Calculated properties

According to DFT-HSE06, monoclinic In4 Se5 Te1 (space group Pm, #6) has a calculated band gap of 1.6 eV.

According to PBEsol with the coupling to phonons, Zr6CO2 (space group P-31m) has a Sommerfeld coefficient of 47.24 mJ/(mol K²).

According to DFT-r2SCAN, monoclinic Bi1 F7 Rb1 Sb1 (space group P2_1, #4) has a density ρ of 5.02 g/cm³, a signed distance to the hull of all other phases (positive above) of 38 meV per atom and an E_coh of 3.83 eV/atom.

According to a learned potential, Reuss's bound at 300 K, on a structure that the potential relaxed and DFT didn't, tetragonal Cu1 Sb3 Zr2 (space group P-4m2, #115) has a MLFF Reuss bound on the bulk modulus at T = 300 K of 99.9 GPa.

At the isotropic Eliashberg theory in PBEsol level, hexagonal Ag1 B4 Li2 Nb1 (space group P-6m2, #187) shows an isotropic Eliashberg T_c of 0.0 K.

At the DFT-r2SCAN level, triclinic B1 F5 In2 (space group P-1, #2) shows a calculated band gap of 3.0 eV.

According to DFT-r2SCAN, La3BS6 (space group Cmc21) (remark: without LO-TO splitting) has a highest optical phonon frequency at Γ of 586 cm^-1.

According to DFT-r2SCAN, tetragonal Li4 Na5 S12 Ta3 (space group I-42m, #121) has an optical permittivity ε_opt of 3.67, a lowest zone-center optical phonon frequency of 32 cm^-1, a wavenumber of the highest vibrational mode at the Brillouin zone center with TO–LO splitting of 451 cm^-1 and an average frequency of the IR-active modes of 179 cm^-1.

At the optB86b-vdW level, hexagonal S1 Se3 W2 (space group P-6m2, #187) shows a calculated smallest direct gap of 0.94 eV.

According to HSE06+D3, LiBaSb (space group Pnma) has an atomic volume of 28 Å³ per atom. In experiments on LiBaSb (P63/mmc), the volume is 31.22 Å³/atom (293 K, diffraction).

At the DFT-r2SCAN level, cubic zinc nitrate (space group Pa-3, #205) shows a calculated smallest direct gap of 4.03 eV.

At the DFT-r2SCAN level, monoclinic K1 Li1 O2 Zn1 (space group C2/m, #12) shows a density ρ of 3.60 g/cm³, a signed distance to the hull of all other phases (positive above) of 7 meV per atom and an E_coh of 3.62 eV/atom.

At the rev-vdW-DF2 level, orthorhombic Br2 F2 Nb1 (space group Cmmm, #65) shows a magnetization M of 0.0 μB per atom.

According to r2SCAN+rVV10, orthorhombic Ge1 I3 Li1 (space group Imm2, #44) has a formation energy per atom of -0.7 eV/atom.

According to phonons alone in r2SCAN, at 300 K, orthorhombic Be4 Cu1 Sc1 (space group Cmmm, #65) has an electron MFP at 300 K from r²SCAN of 10.3 nm.

According to DFT-r2SCAN, BaNiIn2 (space group Cmcm) has a flat-surface absorptance averaged over the solar spectrum of 41 %, a −ε′/ε″ (633 nm) of 0.48, a spectral reflectance at 633 nm of 57 %, a T_vis (daylight, 10 nm thick film) of 37 %, a difference in %R between polarizations (λ = 633 nm) of 18 points and a mean interband contribution to Im ε between 800 and 2500 nm of 38.1.

According to r2SCAN, from the optical spectrum, Ca4Pt3 (space group P4/mmm) has an intraband plasma frequency of 2.72 eV.

According to DFT-r2SCAN, monoclinic Al4 P2 S3 (space group Cc, #9) has an atomic volume of 21 Å³ per atom.

According to DFT-r2SCAN, dolomite calcium magnesium carbonate has an atomic volume of 11 Å³ per atom. In the lab, it shows a volume of 10.67 Å³/atom (diffraction).

According to DFT-HSE06, monoclinic F6 Lu1 Na3 (space group Cm, #8) has a calculated smallest direct gap of 8.64 eV.

According to DFT-r2SCAN, filled skutterudite LaRu4As12 (space group Im-3, #204) has a calculated band gap of 0.0 eV. Experiment gives it a band gap of 0 eV (filled skutterudite, a metal, no gap).

According to DFT-r2SCAN, Zr2S (space group P63/mmc) has a magnetization M of 0.0 μB per atom.

According to DFT-r2SCAN, YPt3Ge (space group P4mm) has a magnetization M of 0.0 μB per atom.

At the r2SCAN+rVV10 level, irarsite (IrAsS) (space group P2_13, #198) shows a formation energy per atom of -0.7 eV/atom.

According to DFT-r2SCAN, orthorhombic Ca1 Ga2 Ni1 (space group Cmcm, #63) has a formation energy per atom of -0.5 eV/atom.

At the phonons alone in PBEsol, at 300 K level, ScCuGe (space group P4/nmm) shows an electron mean free path at 300 K of 11.3 nm.

According to DFT-r2SCAN, orthorhombic Cu1 Nd2 Rb1 S4 (space group Cmcm, #63) (remark: 4f moments left out) has a magnetization M of 0.0 μB per atom.

At the DFT-r2SCAN level, monoclinic S2 Se1 Zr2 (space group C2/m, #12) shows a smallest principal plasma frequency of 2.93 eV, a max. eigenvalue of the ω_p tensor of 4.01 eV, an rms group velocity of electrons at the Fermi energy of 4.72 10⁵ m/s, a ρλ product of 19.2 10⁻¹⁶ Ω m², a resistivity–mean free path product along the most favorable axis of 15.8 10⁻¹⁶ Ω m² and a resistivity × electron MFP, worst axis of 25.5 10⁻¹⁶ Ω m².

According to DFT-r2SCAN, monoclinic Nb1 O10 P3 (space group P2_1/c, #14) has a magnetization M of 0.0 μB per atom.

At the r2SCAN+rVV10 level, rhombohedral F6 Li3 Lu1 (space group R3, #146) shows a formation energy per atom of -3.6 eV/atom.

At the DFT-PBEsol level, PdPt2Ga6 (space group P-3m1) (wavelength: 633, thickness: 10) shows a volume-normalized absorption cross-section of a small spherical particle in water, averaged over λ = 700–1350 nm of 2.0 μm² per μm³ and a mean interband contribution to Im ε between 800 and 2500 nm of 21.8.

According to optB86b-vdW, monoclinic Ge4 H4 Se1 (space group Pm, #6) has a density ρ of 3.52 g/cm³.